Within N12, RbKTe5 (rubidium potassium telluride) (Cm) (remark: doubtful: the gap is so narrow that the bands may be inverted) is found to have an effective mass of electrons of 0.17 m0.
Experimentally, CO2 (Pa-3) at ambient pressure has a volume of 14.82 Å³/atom (150 K, diffraction). Within HSE06+D3, CO2 (Pbcn) (under an applied pressure of 4.5 GPa) is found to have an average volume per atom of 12 Å³ per atom.
Within r²SCAN+D3(BJ), C6H4ClNO (P21) ((100) biaxial strain, ε∥ = +2%, ε⊥ = 0) is found to have a calculated minimum direct energy gap of 0.926 eV.
Cd3N (cadmium nitride) (P-6m2) was studied in RPA@PBEsol (remark: doubtful: it includes the strain energy of another functional's geometry), where its E_f equals 0.5 eV per atom.